Computed values

Within rVV10, GeSbTe3 (R-3) is found to have a volume of 33.7 Å³ per atom. Within r2SCAN+rVV10, ZrPtIn (No. 194) is found to have an energy of formation of -0.87 eV per atom. Zn5S2Te3 (No. 44) was studied in DFT (PBEsol), where its lowest optical phonon at the zone centre (negative if imaginary) equals 45.00 cm⁻¹. ScAgPtZn (No. 216) was studied in hybrid DFT (HSE06), where its bulk modulus equals 122 GPa. Within MACE-MPA-0 (machine-learned potential), InS (indium(II) sulfide) (No. 58) (+1% biaxial strain in the (001) plane) is found to have a volume of 25.3 Å³ per atom. As measured, unstrained InS (Pnnm) has a volume of 23.29 Å³/atom (diffraction). Within EAM (force field), Ta6NiPt3 (No. 38) (-0.75% biaxial strain in the (100) plane) is found to have an energy relative to the unstrained cell of 1.612 meV/atom and a mean in-plane stress, positive in tension of -2.064 GPa. Within SevenNet-l3i5 (machine-learned potential), Ta6C5 (C2/m) (-1% biaxial strain in the (001) plane) is found to have a lowest optical phonon at the zone centre (negative if imaginary) of 90.46 cm⁻¹. Ge2Pb5C (No. 25) was studied in hybrid DFT (HSE06) (remark: doubtful: it relaxed to a cell whose proportions differ from the given one's by over 8%), where its lowest optical phonon at the zone centre (negative if imaginary) equals 13.07 cm⁻¹. Within DFT (r2SCAN), Al6P3AsSb2 (P3m1) (+1% uniaxial strain along [0001]) is found to have a lattice constant a of 4.037 Å, a lattice constant c of 20.26 Å, a density of 3.328 g/cm³, a mean distance to the nearest neighbour of 2.457 Å, a shortest distance from Sb to its first shell of neighbours of 2.576 Å and a longest distance from Sb to its first shell of neighbours of 2.681 Å. CsI2 (No. 12) was studied in HSEsol, where its volume equals 53.6 Å³ per atom. Within r2SCANh, SiC (P42/mnm) is found to have a calculated smallest direct gap of 3.920 eV. In the lab, SiC (3C, F-43m) shows a smallest direct gap of 6.0 eV (298 K). Within RPA@r2SCAN, MgPtIn (F-43m) is found to have an energy of formation of -0.61 eV per atom. Mg2Pd3As (No. 12) was studied in SOGGA11, where its volume equals 16.2 Å³ per atom. epsilon-Ag3Sn (No. 59) (+1.5% uniaxial strain along [010], other dimensions held) was studied in HISS, where its calculated band gap equals 0.00 eV. When unstrained Ag3Sn (Pmmn) is measured, the band gap is 0 eV (a metal, no gap). Within r2SCAN+D4, Cu2GaBTe4 (No. 82) is found to have a volume of 24.1 Å³ per atom. Pb3MgSe2Te2 (No. 160) was studied in DFT (r2SCAN), where its energy of formation equals -0.71 eV per atom. GeSi8C (No. 160) was studied in GFN1-xTB (tight binding), where its volume equals 20.0 Å³ per atom. Within RPA@r2SCAN, Ti2TaZn (No. 123) (remark: doubtful: it includes the strain energy of another functional's geometry) is found to have an energy of formation of -0.03 eV per atom. Ca4BiTe2Br (I4/mmm) (at 0.5 GPa) was studied in PBEsol0 (remark: without LO-TO splitting), where its top optical phonon equals 191 cm⁻¹. Within WC, Cs2K2ZnP2 (No. 166) (+1.5% biaxial strain in the (11-20) plane, other dimensions held) is found to have an energy relative to the unstrained cell of 2.134 meV/atom and a mean in-plane stress, positive in tension of 0.584 GPa. NbCoSi (No. 216) (+4.5% uniaxial strain along [111]) was studied in r2SCAN50, where its calculated smallest direct gap equals 3.571 eV. CdHg2Zn2Te5 (I-4m2) was studied in Stillinger-Weber (force field), where its shear modulus (Hill average) equals 17.56 GPa, its Young's modulus (Hill average) equals 46.79 GPa, its elastic constant C11 equals 76.10 GPa, its elastic constant C12 equals 29.17 GPa, its elastic constant C13 equals 36.20 GPa and its elastic constant C33 equals 63.39 GPa. Within DFT (PBEsol), LaAuO3 (No. 11) is found to have an energy of formation of -1.94 eV per atom. HfCuGaAl (No. 47) was studied in hybrid DFT (HSE06), where its calculated band gap equals 0.00 eV. Ba2CuIrGe6 (Amm2) was studied in DFT (r2SCAN), where its density of states within about 0.2 eV of the Fermi level equals 0.393 states/eV per atom. Within DFT (PBEsol), Cd5S2Se2Te (No. 44) is found to have an energy of formation of -0.54 eV per atom. Au2InGaSe4 (No. 82) was studied in DFT (r2SCAN), where its energy of formation equals -0.38 eV per atom. KAgAu2Se2 (C2/m) was studied in DFT (r2SCAN) (remark: without LO-TO splitting), where its top optical phonon equals 248 cm⁻¹. Na2BaSrAs2 (No. 115) was studied in r2SCAN+D3(BJ), where its hole mass (harmonic mean over directions) equals 1.141 m_e. WGaS4 (No. 12) was studied in vdW-DF3-opt2, where its calculated band gap equals 0.00 eV. VCo3Al2 (No. 123) (-1.2% uniaxial strain along [001]) was studied in DFT (r2SCAN) (remark: without LO-TO splitting), where its top optical phonon equals 369 cm⁻¹. Within DFT (r2SCAN), Ga5AlAs4N2 (P3m1) is found to have an energy of formation of -0.26 eV per atom.